Calculated properties

Task: estimate the r2SCAN result for the (001) surface of B11 TiAu in P4/nmm.
Answer: electron work function 4.80 eV

Q: What does r2SCAN give for rhombohedral CaGe(BO3)2 in R-3?
A: The total magnetic moment per atom is 0.00 μB/atom.

Q: What does r2SCAN+DMFT at 600 K with a fixed double counting give for rhombohedral W3Mn20C6 in R-3m?
A: The magnetic-ion character at the poorer band edge in DMFT, set to 0 if gapless or if a wide band determines the gap is 0.00 %.

Q: What does r2SCAN give for wurtzite-kesterite Ag2ZnSiS4?
A: The formation enthalpy is -0.61 eV per atom.

Q: What does r2SCAN give for a (100)-oriented surface of cubic Pr12Ni6Tl in Im-3 (ISPIN = 1)?
A: The surface energy per unit area is 0.99 J/m².

Task: estimate the derived from r2SCAN and from the RPA on formation and cohesion (on r2SCAN's orbitals) result for monoclinic ZrTiC in C2/m.
Answer: ΔEf(RPA) − ΔEf(DFT) 0.019 eV per atom

Q: What does r2SCAN give for Al2TiN3 in P-3m1?
A: The formation enthalpy is -1.53 eV per atom.

Q: What does r2SCAN+U give for MgV3O7 in Pnma?
A: The compression modulus is 80 GPa.

Task: estimate the r2SCAN result for hexagonal HfSe in P-6m2.
Answer: D_calc 11.09 g/cm3 and DOS at EF 0.06 per eV per atom

Task: estimate the r2SCAN+rVV10 result for trigonal Ca2SnCl6 in P-31m.
Answer: formation enthalpy -2.24 eV per atom

Task: estimate the G0W0 from r2SCAN, before the exciton result for triclinic BaGa2SiSe6 in P1.
Answer: computed G0W0 band gap without excitonic effects 3.70 eV

Task: estimate the AFQMC on cohesion (against r2SCAN) result for monoclinic SrSn3S4 in Pm.
Answer: AFQMC correction to the cohesive energy 0.11 eV per atom

Q: What does r2SCAN+U give for Sm2MnTiO6 in P21/c?
A: The D_calc is 6.82 g/cm3 and the energy above the lowest-energy combination of other phases is -10 meV atom⁻¹.

Task: estimate the r2SCAN result for tetragonal TbTiGe in I4/mmm.
Answer: G 59 GPa and Young's modulus 145 GPa

Task: estimate the diffusion Monte Carlo on cohesion (with LDA's fixed nodes) result for monoclinic NaSrPS4 in P2_1/m.
Answer: diffusion Monte Carlo cohesive energy 3.79 eV per atom

Task: estimate the PBEsol result for a (101)-oriented surface of tetragonal Nb4CoSi in P4/mcc (ISPIN = 1).
Answer: electron work function 4.16 eV

Q: What does r2SCAN+U give for orthorhombic KCuNb3O9 in Pnc2?
A: The volume per atom is 12.3 Å3/atom.

Q: What does r2SCAN give for cubic Ti3ZnO in Pm-3m?
A: The total magnetic moment per atom is 0.00 μB/atom.

Q: What does evGW0 give for beta-magnesium molybdate?
A: The computed VBM–CBM gap is 6.91 eV.
When it is measured, the optical gap is 4.97 eV (the energy at which the edge's Urbach tails converge, from 100 to 500 K, by optical absorption, on a single crystal).

Task: estimate the r2SCAN+rVV10 result for a (010)-oriented surface of orthorhombic Ba3SiI2 in Fddd.
Answer: surface energy per unit area 0.37 J/m²

Q: What does r2SCAN+rVV10 give for Sn5Se7 in C2/m?
A: The compression modulus is 36 GPa.

Task: estimate the spin-polarised G0W0 from r2SCAN result for rhombohedral Mg3NiO4 in R-3m (start: r²SCAN).
Answer: G0W0 quasiparticle energy of the lowest unoccupied d level measured from EC (r2SCAN start) 0.19 eV

Task: estimate the r2SCAN result for monoclinic Fe13Ge2 in C2/m.
Answer: D_calc 8.10 g/cm3, energy above the lowest-energy combination of other phases -1 meV atom⁻¹, energy of cohesion 4.62 eV per atom and DOS at EF 0.48 per eV per atom

Task: estimate the r2SCAN+rVV10 result for a (201)-oriented surface of monoclinic As2TeSe2 in C2/m.
Answer: ionization potential (IP) 5.29 eV

Q: What does r2SCAN give for hexagonal Er3Co2Ga4 in P-6?
A: The G is 49 GPa and the Young's modulus is 126 GPa.

Task: estimate the r2SCAN result for a (110)-oriented surface of tetragonal Ca8As5Br in I-4.
Answer: surface energy per unit area 0.71 J/m²

Q: What does HSE06 give for Ruddlesden–Popper Sr3V2O7?
A: The computed lowest direct bandgap is 2.49 eV, the D_calc is 5.30 g/cm3 and the energy above the lowest-energy combination of other phases is 7 meV atom⁻¹.

Task: estimate the r2SCAN result for a (331)-oriented surface of cubic Mn2FeSi in F-43m.
Answer: surface energy per unit area 2.21 J/m²

Q: What does r2SCAN+rVV10 give for CaInP in P4/nmm?
A: The G is 29 GPa and the Young's modulus is 72.8 GPa.

Task: estimate the r2SCAN+rVV10 result for In2Te in P4/nmm.
Answer: D_calc 6.78 g/cm3, energy above the lowest-energy combination of other phases 110 meV atom⁻¹, energy of cohesion 2.78 eV per atom and DOS at EF 0.24 per eV per atom
In the lab, In2Te (phase not stated) shows a density of 6.47 g/cm³.

Task: estimate the derived from r2SCAN and from AFQMC on cohesion (with the RPA's size correction) result for Li2BaTe2 in I4/mmm.
Answer: volumetric cohesive energy from auxiliary-field quantum Monte Carlo 0.1225 eV/Å³

Task: estimate the r2SCAN result for Fe3Ir4 in I4/mmm.
Answer: D_calc 16.60 g/cm3, energy above the lowest-energy combination of other phases 140 meV atom⁻¹, energy of cohesion 6.11 eV per atom and DOS at EF 0.84 per eV per atom